DFT results

Measurements on UN (Fm-3m) find an ordered moment of 0.75 μB (rocksalt, for U, neutron diffraction). At the B3LYP level, cubic uranium mononitride shows a site-resolved spin magnetic moment of U of 1.78 μB.

According to SCAN, UB2 (space group P6/mmm) has a site-resolved spin magnetic moment of U of 0.00 μB.

At the optB88-vdW level, uranium trisilicide (USi3) (space group Pm-3m) shows a site-resolved spin magnetic moment of U of 0.00 μB.

At the LDA level, AuCu3-type uranium trialuminide shows a site-resolved spin magnetic moment of U of 1.66 μB.